According to HSE06, In6NP3Sb2 [#156] has a V/N of 26.7 Å3/atom.
According to HSE06, O6Sn2Ti [#162] has a V/N of 11.2 Å3/atom.
At the optB88-vdW level, Ca4ZnIn [P4/mmm] shows a V/N of 30.8 Å3/atom.
At the MACE-MPA-0 (machine-learned potential) level, Au2Ti [#139] (+2.4% [100] uniaxial strain) shows a V/N of 17.3 Å3/atom. When unstrained Au2Ti (I4/mmm) is measured, the volume is 16.74 Å³/atom (diffraction).